First-principles data

When W2IrRu intermetallic (space group No. 139) is calculated with HSE12s (remark: without LO-TO splitting), the maximum zone-center phonon frequency (no LO-TO splitting) is 225 cm-1.
We ran GFN1-xTB (tight binding) on γ-CuBr (P = 0.5 GPa) and found that its V/N is 24.3 Å³/atom. In the lab, CuBr (F-43m) at ambient pressure shows a volume of 23.03 Å³/atom (diffraction).
When SrPt3Ga2 intermetallic (space group No. 191) is calculated with r²SCAN, the volumetric mass density is 12.24 g/cm^3, the ⟨dNN⟩ is 2.686 angstrom, the length of lattice vector a is 5.664 angstrom, the unit-cell edge length c is 3.964 angstrom and the avg. NN distance at the Ga site (6 neighbors) is 2.570 angstrom.
When BaMgAl (space group I4/mmm) (+1% uniaxial strain along [110]) is calculated with HSE06, the density of electronic states g(E) within roughly 0.2 eV on either side of the Fermi level is 0.568 states/eV per atom, the energy relative to the unstrained structure is 0.519 meV atom⁻¹ and the uniaxial stress σ (positive in tension) is 0.439 GPa.